With GGA-PBEsol, we obtain for NaCl-type LaAs a volume of 28.7 Å³ per atom. Experimentally, it has a volume of 29.09 Å³/atom (diffraction).
With GGA-PBEsol, we obtain for 2H-GaSb (remark: doubtful: the gap is so narrow that the bands may be crossed or inverted) a computed smallest direct gap of 0.038 eV. In the lab, GaSb (P63mc) shows a band gap of 0.84 eV (nanostructure, monochromated valence EELS onset).
Calculations on Sn₃SiO₈ [Cmmm, no. 65] with revPBE yield a volume of 11.5 Å³ per atom.
With r2SCAN meta-GGA, we obtain for WMo3N4 [P3m1] (P3m1 order with 12% unlike pairs) a volume of 10.0 Å³ per atom.
With vdW-DF-cx, we obtain for Ta₂BaLi₂O₇ [I4/mmm, no. 139] (under uniaxial strain of +1.5% in the [110] direction) a computed smallest direct gap of 2.464 eV.
Calculations on Ga₃InS₄ [P3m1, no. 156] with PBE+D3 yield a volume of 23.1 Å³ per atom.
Calculations on Ca₂SSe [R3̄m, no. 166] with GGA-PBEsol yield a volume of 23.8 Å³ per atom.
With GGA-PBEsol, we obtain for cubic MnRb₂F₆ (biaxial ε_∥ = -1.6%, (111) plane) a lattice constant a of 8.412 Å, a density of 3.794 g/cm³, a mean distance to the nearest neighbour of 2.074 Å, a shortest distance from Mn to its first shell of neighbours of 1.820 Å, a longest distance from Mn to its first shell of neighbours of 1.820 Å and a strain normal to the (111) plane of 1.354 %. Experiment gives unstrained MnRb2F6 (cubic, K2PtCl6 type, Fm-3m) a = 8.43 Å (X-ray powder diffraction) and a density of 3.7 g/cm³ (flotation).
With optB88-vdW, we obtain for Pb₂Si₄C₃Ge₃ [P3m1, no. 156] (at p = 0.5 GPa) a volume of 18.7 Å³ per atom.
With PBE+D3(BJ), we obtain for GaIn₃P₄ [P4̄3m, no. 215] (uniaxial [110] strain of -3.6%, laterally clamped) an energy relative to the unstrained cell of 12.58 meV/atom and a uniaxial stress, positive in tension of -4.785 GPa.
With PBEsol+U, we obtain for 4H-ZnS (biaxial ε_∥ = +1.5%, (0001) plane) a mean electron effective mass of 0.17 electron masses. Experimentally, unstrained ZnS (phase not stated) has an electron mass of 0.28 m_e (at Γ).
Calculations on MnNiSbI [P3m1] (on the lattice of FeNiSbI) with GGA-PBEsol yield a mean distance to the nearest neighbour of 2.580 Å and a mean distance from the Mn site to its 8 nearest neighbours of 2.650 Å.